First-principles data

We ran vdW-DF on RbScFeCl6 (space group P312) (remark: doubtful: it relaxed to a cell whose proportions differ from the given one's by over 8%) and found that its highest spin moment of any atom is 3.607 Bohr magnetons. When the (001) face of SC16 GaAs (film 3.5 angstroms in thickness) is calculated with MS2, the electron affinity (EA) is 3.83 eV. Measurements on GaAs (F-43m) find an electron affinity of 4.07 eV (300 K). When Te substituting for As in Ga7AlP6As2 (space group Cmm2) (1 in 4) is calculated with HSE06, the theoretical largest E<sub>g</sub> near the Fermi energy is 1.809 eV and the theoretical E<sub>LUMO</sub> − E<sub>HOMO</sub> is 0.000 eV. We ran HSE06@PBE on the (100) face of AlGa<sub>4</sub>As<sub>5</sub> (space group Imm2, #44) (film 8.1 angstroms in thickness) and found that its electron affinity (EA) is 3.73 eV. We ran rVV10 on a nanosheet of ReMoS<sub>3</sub>Se (space group P2/m, #10) (number of layers: 4) and found that its theoretical band gap is 0.00 eV. We ran HSE06+D3(BJ) on a neutral Cl-on-Se antisite in AsSeCl (space group C2/m) (36-atom cell, from the pure elements) (remark: doubtful: it includes the strain energy of another functional's geometry) and found that its E<sub>form</sub> is 0.31 eV. We ran HSE06 on NiAgCu5 (space group I4mm) and found that its mean density of states in a window of roughly ±0.2 eV centred on E<sub>F</sub> is 0.275 states/eV per atom. When In substituting for Sn (site 3 of 4) in TaSn4S7Se3 (space group P3m1) (1 in 12) is calculated with mBEEF (remark: doubtful: it includes the strain energy of another functional's geometry), the energy of substitution is 0.38 eV. We ran HSE06 on Ta at the Ba position in cubic SnBaO<sub>3</sub> (1 in every 7 substituted) and found that its theoretical largest E<sub>g</sub> near the Fermi energy is 1.768 eV and its theoretical E<sub>LUMO</sub> − E<sub>HOMO</sub> is 0.000 eV. As measured, undoped SnBaO3 (cubic perovskite, Pm-3m) has a band gap of 2.95 eV (single crystal, optical transmission). We ran HSE06 on the (100) face of SnZn<sub>2</sub>GeAs<sub>4</sub> (space group I-4, #82) (film 11.5 angstroms in thickness) and found that its theoretical lowest direct bandgap is 1.073 eV. We ran HSE06 on Ga substituting for Zn in Zn2Si3O8 (space group C2/m) (1 in 6) and found that its lattice parameter a is 12.46 angstrom, its cell length b is 2.744 angstrom, its cell parameter along the c axis is 9.138 angstrom, its average nearest-neighbor distance at the 4-coordinate dopant site is 2.016 angstrom and its ΔV<sub>atom</sub>/V<sub>atom</sub> is 1.292 %. We ran r2SCAN+rVV10 on a neutral Te vacancy (site 1 of 3) in W<sub>3</sub>TaSe<sub>5</sub>Te<sub>3</sub> (space group P3m1, #156) (48-atom cell, chemical potentials of the pure elements) and found that its E<sub>form</sub> is 2.61 eV. When NbGa (space group I41/amd) is calculated with LDA, the mean density of states in a window of roughly ±0.2 eV centred on E<sub>F</sub> is 0.295 states/eV per atom. When LaOH (space group R-3m) is calculated with HSE06, the lattice parameter a is 4.027 angstrom and the cell parameter along the c axis is 20.01 angstrom. When Zn<sub>3</sub>CdS<sub>2</sub>Se<sub>2</sub> (space group Amm2, #38) is calculated with HSE06, the theoretical largest E<sub>g</sub> near the Fermi energy is 2.353 eV and the theoretical E<sub>LUMO</sub> − E<sub>HOMO</sub> is 2.353 eV. We ran r2SCAN on C at the Ge position in GeSi<sub>7</sub> (space group P2/c, #13) (1 in every 4 substituted) and found that its lattice parameter a is 7.623 angstrom, its cell length b is 5.390 angstrom, its cell parameter along the c axis is 8.521 angstrom, its average nearest-neighbor distance at the 4-coordinate dopant site is 1.993 angstrom and its ΔV<sub>atom</sub>/V<sub>atom</sub> is -4.264 %. When the (110) face of InPdPtY (space group F-43m, #216) (film 11.8 angstroms in thickness) is calculated with HSE06 (remark: doubtful: it includes the strain energy of another functional's geometry), the surface formation energy is 1.06 J/m2. We ran r2SCAN on a neutral Zr vacancy (10-fold site) in ZrSb (space group Cmcm, #63) (calculated in a cell of 36 atoms) and found that its average outward breathing displacement of the defect's nearest neighbours is 0.008 angstrom and its largest atomic shift in the host crystal is 0.161 angstrom. We ran MACE-MPA-0 (machine-learned potential) on ZnCu<sub>2</sub>RuY<sub>4</sub> (space group R-3m, #166) and found that its G<sub>VRH</sub> is 35.73 GPa, its VRH Young's modulus is 92.22 GPa, its elastic stiffness constant C<sub>11</sub> is 122.9 GPa, its elastic stiffness constant C<sub>12</sub> is 51.85 GPa, its elastic stiffness constant C<sub>13</sub> is 45.12 GPa and its elastic stiffness constant C<sub>33</sub> is 129.8 GPa. When In3Ga2P5 (space group I-4m2) is calculated with sX-LDA, the theoretical lowest direct bandgap is 1.228 eV. We ran r2SCAN on Al substituting for Pt in ZrMnPt2 (space group I4/mmm) (1 in 16) and found that its lattice parameter a is 4.100 angstrom, its cell parameter along the c axis is 7.840 angstrom, its average nearest-neighbor distance at the 12-coordinate dopant site is 2.847 angstrom and its ΔV<sub>atom</sub>/V<sub>atom</sub> is 0.052 %. We ran HSE06 on O at the As position in NiAs-type AlAs (1 in every 18 substituted) and found that its mean density of states in a window of roughly ±0.4 eV centred on E<sub>F</sub> is 0.099 states/eV per atom. When a nanosheet of In<sub>2</sub>Ca<sub>2</sub>S<sub>5</sub> (space group P-3m1, #164) (1 monolayer) is calculated with rVV10, the cleaving energy is 0.33 J/m2. When Au at the Co position in AlCoMn<sub>2</sub> (space group F-43m, #216) (Au doping level: 12.5%) is calculated with r2SCAN, the theoretical E<sub>LUMO</sub> − E<sub>HOMO</sub> is 0.000 eV.